Calculated properties

Compound	Symmetry	Case	Theory	Result	lab value
LiIrIn2	Fm-3m	-	DFT-PBE	bulk modulus K 105 GPa	-
cubic KBaZrNbO6	No. 216	-	DFT-PBEsol	mean atomic volume 14 Å³/atom	-
Ga2CS	R3m	-	GW (G₀W₀@PBE)	calculated minimum direct energy gap 1.927 eV	-
cubic TaTi3C4	No. 215	-	PET-OMat-S (machine-learned potential)	bulk modulus K 167 GPa	-
tetragonal Ta3Ru2	No. 123	biaxially strained by -1% in the (100) plane	PET-MAD-S 1.6 (machine-learned potential)	E_strain 1.665 meV/atom; half-trace of the in-plane stress tensor (compression negative) -1.719 GPa	-
cubic Cr3Si	No. 223	biaxially strained by -1% in the (110) plane	PET-OMat-S (machine-learned potential)	mean atomic volume 11 Å³/atom	unstrained Cr3Si (Pm-3n): volume 11.81 Å³/atom (diffraction)
trigonal TaSi5C6	No. 156	-	optB86b-vdW	D(E) averaged from about 0.4 eV below to about 0.4 eV above EF 0.180 states/eV per atom	-
tetragonal ordered Hg0.5Zn0.5	No. 123	-	DFT-PBE	C33 92.02 GPa; C44 6.27 GPa; Poisson's ratio from the Hill-averaged bulk and shear moduli 0.437; longitudinal wave velocity of the polycrystalline aggregate 2.158 km/s; shear sound speed (polycrystalline) 0.721 km/s; Debye temperature derived from elastic moduli 89.38 K	-